Measurements on K2Si2O5 (Cc) find a formation enthalpy of -2508.7 kJ/mol (monoclinic, 298 K). dipotassium disilicate (K2Si2O5) (Cc, No. 9) was studied in MS2, where its ΔHf equals -2.56 eV per atom.

Experimentally, Ag5IO6 (R-3c) has a band gap of 1.4 eV (optical). pentasilver orthoperiodate (Ag5IO6) (R-3c, No. 167) was studied in vdW-DF3-opt2, where its calculated direct band gap equals 0.11 eV.

In experiments on MnF2 (P42/mnm), the band gap is 9.0 eV (rutile). Within revPBE+D3, rutile MnF2 (P42/mnm) (remark: D3 may have made this false) is found to have a calculated direct band gap of 2.56 eV.

When WSi2 (I4/mmm) is measured, the volume is 13.48 Å³/atom (diffraction). Within PBEsol, tetragonal tungsten silicide (I4/mmm, No. 139) is found to have a volume of 13.4 Å³ per atom.

Within r2SCANh, Gd5Si3 (P63/mcm) is found to have a spin magnetic moment of Gd of 7.34 μ_B.

In experiments on Ru2Si3 (Pbcn), the volume is 13.45 Å³/atom (diffraction). orthorhombic diruthenium trisilicide was studied in r2SCAN+rVV10, where its volume equals 13.7 Å³ per atom.

When RbPSe6 (Pca21) is measured, the volume is 28.92 Å³/atom (293 K, diffraction). RbPSe6 (Pca21) was studied in HSEsol, where its volume equals 28.8 Å³ per atom.

In the lab, Tm2ZnS4 (Pnma) shows a = 13.308, b = 7.769, c = 6.285 Å (diffraction, on the paper's own axes). Tm2ZnS4 (Pnma) was studied in vdW-DF2, where its lattice parameter along the a axis equals 13.628 Å, its cell length b equals 7.922 Å and its cell parameter along the c axis equals 6.431 Å.